Simulation summary

1. LiScSn2O6 [#146], uniaxial [0001] strain of -2.4%: DFT-PBEsol atomic volume 11.3 Å³/atom
2. Mg5ZnTe6 [#162], uniaxial [0001] strain of +1%: PET-MAD-S 1.6 (machine-learned potential) atomic volume 26.1 Å³/atom
3. LaRhP [#194]: TM atomic volume 20.2 Å³/atom
4. Ti2Bi [#139]: DFT-r2SCAN atomic volume 20.5 Å³/atom
5. N4IBr3Cl4 [#2]: HSE06+D3(BJ) atomic volume 28.7 Å³/atom
6. TiMnRhGe [#216]: DFT (LDA) atomic volume 12.7 Å³/atom
7. L12 Pt3In: DFT-HSE06 atomic volume 16.1 Å³/atom; vs expt.: volume 15.86 Å³/atom (diffraction)
8. tetragonal silver indium sulfide, biaxially strained by -1.5% in the (001) plane: DFT-PBEsol atomic volume 23.6 Å³/atom; vs expt.: unstrained AgInS2 (I-42d): volume 24.16 Å³/atom (diffraction)
9. Zr2N2Se [#194], biaxially strained by -0.5% in the (0001) plane: HISS atomic volume 15.0 Å³/atom
10. MgBeGe2Sb4 [I-4]: DFT-r2SCAN atomic volume 28.4 Å³/atom
11. PtSi4C4Sn [P3m1]: DFT-PBEsol atomic volume 12.6 Å³/atom
12. Pd5CdP [#123]: HSEsol atomic volume 15.0 Å³/atom